As measured, NaBiO3 (R-3) has a band gap of 2.6 eV. At the r²SCAN level, NaBiO3 (space group Pnma) shows a computed electronic band gap of 0.87 eV.

According to r2SCAN+rVV10, Ba3SbF4 (space group P4/mmm) has a computed electronic band gap of 0.21 eV.

At the HSE06 level, Zn2PoO3Cl2 (space group Pnma) shows a computed electronic band gap of 4.31 eV.

At the r²SCAN level, yttrium cobalt rhodium boride (Y2CoRhB4) (space group Pmn21) shows a computed electronic band gap of 0.00 eV.

According to r2SCAN+rVV10, KVOBr2 (space group P4/mmm) has a computed electronic band gap of 0.00 eV.

At the HSE06 level, laitakarite (Bi4Se3) shows a computed electronic band gap of 0.00 eV.

At the r²SCAN level, intermetallic FeIr3 (space group Pm-3m) shows a computed electronic band gap of 0.00 eV.

At the HSE06 level, barium hafnium oxide (Ba3HfO5) (space group P4/mmm) shows a computed electronic band gap of 4.07 eV.